Simulation summary

At the DFT-r2SCAN level, BaHf(BO3)2 in R-3c shows an atomic volume of 13.0 Å3/atom. When BaHf(BO3)2 (R3c) is measured, the volume is 13.00 Å³/atom (295 K, diffraction).
At the r2SCAN+rVV10 level, HfNbTe4 in P-3m1 shows a bulk modulus K of 30 GPa.
According to DFT-r2SCAN, Au2NbTa2 in I4/mmm has an E_f of -0.18 eV/atom.
At the DFT-r2SCAN level, Ga3OSr6 in Cmc21 shows a ρ of 3.57 g/cm^3, a decomposition energy (negative if stable) of 112 meV atom⁻¹, a cohesive energy of 3.01 eV/atom and a Fermi-level density of states of 0.34 per eV per atom.